DFT results

- Si2SnGeO8 (space group Cmm2): DFT-PBEsol low-frequency dielectric constant 14
- alpha-LiAlO2: SevenNet-l3i5 (machine-learned potential) volume 8 Å^3/atom; vs measured: LiAlO2 (P41212): volume 10.52 Å³/atom (diffraction)
- NiCuIn3 (space group P3m1), -1.5% uniaxial strain along [1-100]: PET-OMat-S (machine-learned potential) strain energy 1.006 meV per atom, σ (uniaxial, tension positive) -1.171 GPa
- rhombohedral NbSiC2 (space group R3m, rhombohedral): DFT-PBE lattice parameter along the a axis 3.206 angstrom, c 16.71 angstrom, density 4.855 g/cm^3, mean nearest-neighbour (NN) spacing 1.967 angstrom